DFT results

1. BiInSe3 (space group P21/m): r2SCAN formation energy -0.5 eV per atom
2. Cu2CdSiSeTe3 (space group Cm), -3% strain along [100], no Poisson relaxation: HSE06 average distance from each atom to its closest neighbor 2.458 Å, d_min(Se–first shell) 2.303 Å, maximum first-shell Se–neighbour separation r_max 2.669 Å
3. Pb5C4Ge (space group I-4): PBEsol density of states within about 0.2 eV of the Fermi energy 0.040 states/eV per atom, VRH shear modulus G 46.07 GPa, isotropic Young's modulus in the Voigt–Reuss–Hill (VRH) scheme 115.5 GPa, elastic stiffness constant C11 128.8 GPa, elastic stiffness constant C12 46.73 GPa, elastic stiffness constant C13 57.63 GPa
4. Mg2Zn2S3Te (space group P3m1), at a pressure of 2 GPa: r2SCAN0 calculated Eg 2.1 eV
5. Na2Ga2OSe3 (space group C2): HLE16 mean clamped-ion dielectric constant 4.030, polarization-averaged long-wavelength refractive index 2.007
6. Ti2WZn (space group Fm-3m): vdW-DF2 (remark: without LO-TO splitting) highest optical phonon frequency at Γ 222 cm^-1
7. Te3SeO8 (space group C2), at a pressure of 8 GPa: HSEsol (remark: without LO-TO splitting) highest optical phonon frequency at Γ 860 cm^-1
8. Cu3Au-type VPt3, under uniaxial strain of +3% in the [001] direction: r2SCAN+SOC density of states within about 0.2 eV of the Fermi energy 0.946 states/eV per atom, largest local magnetic moment (spin contribution) 1.695 μB, maximum on-site orbital magnetic moment (absolute value) 0.045 μB [observed: unstrained VPt3 (phase not stated): ordered moment = 1 μB (for V, 1.7 K, atomically ordered)]
9. SrCo2Ge2 (space group I4/mmm): BEEF-vdW density of states within about 0.2 eV of the Fermi energy 0.526 states/eV per atom
10. rutile tin dioxide, [001]–[110] shear strain: +1.5%: SOGGA E_strained − E_unstrained 0.768 meV per atom, shear stress 1.339 GPa
11. TaAl (space group P213): LDA average volume per atom 16 A^3/atom
12. Ag3AsO4 (space group R3c), on the lattice of Ag3PO4: r2SCAN calculated lowest direct band-gap energy E_dir 0.550 eV [observed: unstrained Ag3AsO4 (P-43n): band gap = 1.6 eV (powder)]